Simulation summary

Calculations on Sr2InTaO6 [R-3] with HSE yield a calculated band gap of 6.00 eV. Experiment gives Sr2InTaO6 (P21/c) a band gap of 3.84 eV (powder, diffuse reflectance).

Calculations on LaNiO6Re [P21/m] with r²SCAN+U yield a calculated band gap of 2.27 eV.

Calculations on K4O4TeW [P3m1] with HSE yield a calculated band gap of 3.02 eV.

Calculations on C4O3Sb2 [P-3] with HSE yield a calculated band gap of 0.00 eV.

Calculations on K3YV2O8 [P-3m1] with HSE yield a calculated band gap of 4.98 eV.

Calculations on FeMnNbO6 [R3] with r²SCAN+U yield a calculated band gap of 2.27 eV.

With HSE, we obtain for RbWSbO6 [Ima2] a calculated band gap of 4.41 eV.

With HSE, we obtain for PbBi6Te10 [R-3m] a calculated band gap of 0.84 eV.

Calculations on AgO2Sr [C2/m] with GW (G0W0 from r²SCAN) yield a calculated band gap of 1.67 eV.

With HSE, we obtain for B7C2N7 [R3m] a calculated band gap of 5.17 eV.

With r²SCAN+D3, we obtain for CaGa2Se4 [Cc] a calculated band gap of 2.35 eV.

With r²SCAN+rVV10, we obtain for Cl2V [Pnnm] a calculated band gap of 2.15 eV.

With r²SCANh, we obtain for SrBe4O5 [P1] a calculated band gap of 5.53 eV.

Calculations on AlO4P [I-4] with an optimally tuned hybrid yield a calculated band gap of 10.49 eV. In the lab, AlO4P (phase not stated) shows an optical gap of 8.1 eV.

With HSE, we obtain for AlF6Rb2Tl [F-43m] a calculated band gap of 7.00 eV.

With HSEsol, we obtain for AsBaNa [P63/mmc] a calculated band gap of 1.05 eV.

With r²SCAN+U, we obtain for La2O11Sr5V2 [I4/mmm] a calculated band gap of 0.60 eV.

Calculations on Cs2NaAlAs2 [Ibam] with HSE yield a calculated band gap of 2.08 eV.

With r²SCAN, we obtain for Ni7Sn8 [P2/m] a calculated band gap of 0.00 eV.

With PBE0, we obtain for O6P2Zn [C2/c] a calculated band gap of 7.61 eV.

Calculations on NiP2 [Pnnm] with HSE yield a calculated band gap of 0.00 eV. Measurements on NiP2 (C2/c) find an optical gap of 0.73 eV (300 K, direct).

With GGA-PBE, we obtain for ClLi2N3 [Ibam] a calculated band gap of 4.00 eV.

With HSE, we obtain for BaCuNd2O5 [P4/mbm] (remark: 4f levels left out) a calculated band gap of 3.59 eV.

Calculations on CsIO6Sn [P312] with HSE yield a calculated band gap of 4.23 eV.